Computed values

When ZrIr5P [#123] is calculated with r2SCAN meta-GGA, the electronic DOS in a window of about ±0.4 eV centered on the Fermi energy is 0.525 states/eV per atom.

When a neutral Bi vacancy in BiAs3 [#166] (periodic cell with 32 atoms) is calculated with r2SCAN meta-GGA (remark: doubtful: it relaxed to a cell whose proportions differ from the given one's by over 8%), the electronic DOS in a window of about ±0.4 eV centered on the Fermi energy is 0.255 states/eV per atom.

We ran DFT (PBEsol) on Ta4Nb2C5 [#12] and found that its formation energy per atom is -0.71 eV/atom.

We ran HSE12s on Pb2SnS3(001) [#71] (film 12.4 angstroms in thickness) and found that its electron affinity χ is 2.97 eV.

We ran PET-OMat-S (machine-learned potential) on Ta4MnNb5Ni2 [C2/m] and found that its volume is 16.7 Å³ per atom.

We ran HISS on the (001) surface of Zn2ZrGe2 [Cmcm] (7.6 Å film) and found that its workfunction is 4.72 eV.

When SnZrS3 [#62] is calculated with r2SCAN meta-GGA, the computed widest DOS gap near the Fermi level EF is 1.260 eV and the computed energy gap between occupied and unoccupied states is 1.260 eV. In experiments on SnZrS3 (Pnma), the band gap is 1.16 eV (powder, optical measurement).

When a (001) film of TiPSe (about 12 Å thick (on the ordered crystal's own axes), with Te for the outermost Se) is calculated with HSE06 hybrid DFT, the electronic DOS in a window of about ±0.2 eV centered on the Fermi energy is 0.219 states/eV per atom.

When a neutral Ru-on-Hf antisite (13-fold site) in Hf6RuIn2 [P-62m] (27-atom cell) is calculated with r2SCAN meta-GGA, the average outward movement of the atoms coordinating the defect site is -0.035 angstrom and the largest displacement of a host atom is 0.179 angstrom.

When an atomically thin sheet of ZrTeS4 [#12] (3-layer slab) is calculated with DFT-LDA, the electron affinity χ is 5.07 eV.

When Cs2As2P [Fmmm] is calculated with vdW-DF3-opt1, the reciprocal of the direction-averaged inverse hole effective mass is 0.541 m_0.

When a substitutional W impurity at the Nb site in ordered Ta2.5Nb0.5Rh [#115] (1 out of 4) is calculated with AM05 (remark: doubtful: it includes the strain energy of another functional's geometry), the substitution energy E_sub is 0.45 eV.